With MACE-MPA-0 (machine-learned potential), we obtain for Ti8AgAuAl6 (I4/mmm, tetragonal) (remark: without LO-TO splitting) a highest phonon wavenumber at q = 0 (without LO–TO splitting) of 305 cm^-1.
Calculations on CrTl (Fd-3m, cubic) with DFT-PBEsol (remark: without LO-TO splitting) yield a highest phonon wavenumber at q = 0 (without LO–TO splitting) of 111 cm^-1.
Calculations on CdGeTeO6 (P312, trigonal) with DFT-PBEsol (remark: without LO-TO splitting) yield a highest phonon wavenumber at q = 0 (without LO–TO splitting) of 688 cm^-1.
Calculations on Ti2MnPt2CuIn2 (P-4m2, tetragonal) with DFT-PBEsol (remark: without LO-TO splitting) yield a highest phonon wavenumber at q = 0 (without LO–TO splitting) of 233 cm^-1.
Calculations on MgIrNiGa (F-43m, cubic) with DFT (LDA) (remark: without LO-TO splitting) yield a highest phonon wavenumber at q = 0 (without LO–TO splitting) of 345 cm^-1.
Calculations on BaMoO4 (I41/amd, tetragonal) with DFT-PBEsol (remark: without LO-TO splitting) yield a highest phonon wavenumber at q = 0 (without LO–TO splitting) of 905 cm^-1. In experiments on BaMoO4 (I41/a), the highest zone-centre phonon is 892 cm⁻¹ (spontaneous Raman).
With DFT (LDA), we obtain for Hf5Fe4Ge (P4/mmm, tetragonal) (remark: without LO-TO splitting) a highest phonon wavenumber at q = 0 (without LO–TO splitting) of 246 cm^-1.
With PET-OMAD-S (machine-learned potential), we obtain for Sr2SnBi2 (Immm, orthorhombic) (remark: without LO-TO splitting) a highest phonon wavenumber at q = 0 (without LO–TO splitting) of 130 cm^-1.
With SevenNet-l3i5 (machine-learned potential), we obtain for Y4PdGa3 (Imm2) (remark: without LO-TO splitting) a highest phonon wavenumber at q = 0 (without LO–TO splitting) of 182 cm^-1.
Calculations on TlAlPAs (Pmm2, orthorhombic) with MACE-MPA-0 (machine-learned potential) (remark: without LO-TO splitting) yield a highest phonon wavenumber at q = 0 (without LO–TO splitting) of 367 cm^-1.
With PET-MAD-S 1.6 (machine-learned potential), we obtain for TiPo (P63/mmc, hexagonal) (remark: without LO-TO splitting) a highest phonon wavenumber at q = 0 (without LO–TO splitting) of 183 cm^-1.
Calculations on Rb2LiPF6 (Fm-3m, cubic) with DFT-PBEsol (remark: without LO-TO splitting) yield a highest phonon wavenumber at q = 0 (without LO–TO splitting) of 459 cm^-1.
With CHGNet 0.3.0 (machine-learned potential), we obtain for BaVAs2O8 (C2/m, monoclinic) (remark: without LO-TO splitting) a highest phonon wavenumber at q = 0 (without LO–TO splitting) of 831 cm^-1.
With PET-OMat-S (machine-learned potential), we obtain for FeCoPd4Cu10 (C2/m, monoclinic) (remark: without LO-TO splitting) a highest phonon wavenumber at q = 0 (without LO–TO splitting) of 267 cm^-1.
Calculations on Ag2Cu4Al (R3m) with EAM (force field) (remark: without LO-TO splitting) yield a highest phonon wavenumber at q = 0 (without LO–TO splitting) of 265 cm^-1.
With SevenNet-0 (machine-learned potential), we obtain for LaScNb2Si2 (Ima2, orthorhombic) (remark: doubtful: it relaxed to a cell whose proportions differ from the given one's by over 8%; without LO-TO splitting) a highest phonon wavenumber at q = 0 (without LO–TO splitting) of 313 cm^-1.
With SevenNet-l3i5 (machine-learned potential), we obtain for Ca4N2HBr (R-3m, rhombohedral) (remark: without LO-TO splitting) a highest phonon wavenumber at q = 0 (without LO–TO splitting) of 858 cm^-1.
Calculations on W3ReMn8 (P3m1, trigonal) with MACE-MPA-0 (machine-learned potential) (remark: without LO-TO splitting) yield a highest phonon wavenumber at q = 0 (without LO–TO splitting) of 284 cm^-1.
Calculations on NdZnAl (P-62m, hexagonal) with PET-OMat-S (machine-learned potential) (remark: without LO-TO splitting) yield a highest phonon wavenumber at q = 0 (without LO–TO splitting) of 232 cm^-1.
Calculations on SrAl2P2 (P63/mmc, hexagonal) with PBEsol+D3 (remark: without LO-TO splitting) yield a highest phonon wavenumber at q = 0 (without LO–TO splitting) of 442 cm^-1.
Calculations on MnPtCu2 (P4/mmm, tetragonal) with DFT-PBEsol (remark: without LO-TO splitting) yield a highest phonon wavenumber at q = 0 (without LO–TO splitting) of 248 cm^-1.
With PET-OMAD-S (machine-learned potential), we obtain for Sn4ZnTe5 (I4, tetragonal) (remark: without LO-TO splitting) a highest phonon wavenumber at q = 0 (without LO–TO splitting) of 130 cm^-1.
With PET-OMat-S (machine-learned potential), we obtain for Co6AgAl2 (Fmmm, orthorhombic) (remark: without LO-TO splitting) a highest phonon wavenumber at q = 0 (without LO–TO splitting) of 332 cm^-1.
Calculations on ordered InMo0.5W0.5N3 (R3, rhombohedral) with PET-OMat-S (machine-learned potential) (remark: without LO-TO splitting) yield a highest phonon wavenumber at q = 0 (without LO–TO splitting) of 890 cm^-1.
Calculations on Sc5AgS8 (F-43m, cubic) with SevenNet-l3i5 (machine-learned potential) (remark: without LO-TO splitting) yield a highest phonon wavenumber at q = 0 (without LO–TO splitting) of 356 cm^-1.
With PET-OMat-S (machine-learned potential), we obtain for Al6BP7 (R3m, rhombohedral) (remark: without LO-TO splitting) a highest phonon wavenumber at q = 0 (without LO–TO splitting) of 703 cm^-1.
Calculations on Ti2MnRh2AuGa2 (P-4m2, tetragonal) with DFT-PBEsol (remark: without LO-TO splitting) yield a highest phonon wavenumber at q = 0 (without LO–TO splitting) of 283 cm^-1.
With DFT-PBEsol, we obtain for NiAl3 (Pmmm, orthorhombic) ((001) plane strained biaxially by +1.6%, remaining dimensions unchanged) (remark: without LO-TO splitting) a highest phonon wavenumber at q = 0 (without LO–TO splitting) of 368 cm^-1.
Calculations on BaSi7P10 (P1, triclinic) with PET-OMat-S (machine-learned potential) (remark: without LO-TO splitting) yield a highest phonon wavenumber at q = 0 (without LO–TO splitting) of 505 cm^-1.
Calculations on Tl2PdF3Cl (Amm2) with WC (remark: without LO-TO splitting) yield a highest phonon wavenumber at q = 0 (without LO–TO splitting) of 504 cm^-1.
Calculations on Cu2CdPbSeS3 (P1, triclinic) with SevenNet-l3i5 (machine-learned potential) (remark: without LO-TO splitting) yield a highest phonon wavenumber at q = 0 (without LO–TO splitting) of 274 cm^-1.
With Stillinger-Weber (force field), we obtain for ordered HgSe0.125Te0.875 (R3m, rhombohedral) (remark: without LO-TO splitting) a highest phonon wavenumber at q = 0 (without LO–TO splitting) of 200 cm^-1.